First-principles data

(111) Pd surface [Fm-3m], 8.9-Å-thick slab; DFT (PBE); work function Φ 5.2 eV; vs experimental value: work function = 5.55 eV ((111) face)
(010) GaInN2 surface [Pmc2_1], 5.9-Å-thick slab; DFT (PBE); ionisation energy 5.1 eV
(001) Al12Nb surface [Im-3], 3.8-Å-thick slab; PET-OMAD-S (machine-learned potential); γ_surf 1.3 J m⁻²
Sb2S3 [R-3m], sheet, 1 layer; HSEsol; calculated lowest direct band-gap energy E_dir 1.341 eV; vs experimental value: bulk Sb2S3 (Pnma): smallest direct gap = 1.72 eV (single crystal, optical absorption)
Laves phase Bi2Cs, Pb-for-Bi substitution (Pb_Bi), substitution level 1/16; DFT (PBE) (remark: doubtful); density of electronic states g(E) within roughly 0.4 eV on either side of the Fermi level 0.377 states/eV per atom
(010) NbSe3Ta surface [P2_1/m], 5.2-Å-thick slab; RPBE (remark: doubtful: it includes the strain energy of another functional's geometry); γ_surf 0.5 J m⁻²
ZrHg3 [Pm-3m], Sn substituting for Zr, 1 in 8; DFT (PBE) (remark: doubtful: it includes the strain energy of another functional's geometry); substitution energy E_sub 1.5 eV
(010) As2GaIn2Sb surface [Imm2], 19.6-Å-thick slab; PBEsol+D3(BJ); CBM depth below vacuum 4.2 eV
(110) In surface [I4/mmm], 17.1-Å-thick slab; DFT (PBE) (remark: doubtful); density of electronic states g(E) within roughly 0.2 eV on either side of the Fermi level 0.514 states/eV per atom
(0001) AgGeLi2 surface [R-3m], 14.4-Å-thick slab; r2SCAN meta-GGA; Fermi-level density of states 0.142 states/eV per atom
(0001) corundum-type In2O3 surface, 9.7-Å-thick slab; DFT (PBEsol); avg. NN distance rNN 2.075 Å; extent of the slab's atomic coordinates along the surface normal 7.352 Å; shortest interatomic distance d_min 1.985 Å
TaNbC2 [P-6m2]; SevenNet-l3i5 (machine-learned potential); stiffness matrix element C44 110.4 GPa